First-principles data

LiMgAs (F-43m, No. 216)
functional: RS-DDH
computed bandgap energy: 2.01 eV

Sr2Ca2Bi2S (I4/mmm, No. 139), uniaxial strain ∥ [001]: -4.5%, transverse dimensions constant
functional: GW (G0W0@HSE06)
computed bandgap energy: 1.14 eV

Pd3TeS2Se3 (P3m1, No. 156)
functional: HSE06+D3(BJ)
computed bandgap energy: 0.00 eV

VPd2 (Cmcm, No. 63), in the VCu2 lattice
functional: HSE06
computed bandgap energy: 0.00 eV

Ni3Sn (I4/mmm, No. 139), ε_biax = -3% in the (110) plane
functional: HISS
computed bandgap energy: 0.00 eV
measured: unstrained Ni3Sn (P63/mmc): band gap = 0 eV (metallic, no gap)

3R-WS2, uniaxially strained by -2.4% along [1-100]
functional: DD-RSH-CAM
computed bandgap energy: 1.78 eV
measured: unstrained WS2 (3R, R3m): optical gap = 2.07 eV

CaAg (Cmcm)
functional: r²SCAN
computed bandgap energy: 0.00 eV

Hf2CN4 (P-3m1, No. 164), uniaxially strained by +2% along [0001]
functional: SCAN
computed bandgap energy: 2.72 eV

Zn2CdHgS3Se (Amm2, No. 38), ε_biax = +2.25% in the (100) plane
functional: HSE06
computed bandgap energy: 1.32 eV

MgSe2 (Pnnm, No. 58), in the MgTe2 lattice
functional: HSE06
computed bandgap energy: 1.49 eV

Ge3SiC4 (P-6m2)
functional: GFN1-xTB (tight binding)
remark: doubtful: it relaxed to a cell whose proportions differ from the given one's by over 8%
computed bandgap energy: 1.92 eV

SnCdS2 (P-3m1)
functional: HSE06
computed bandgap energy: 0.70 eV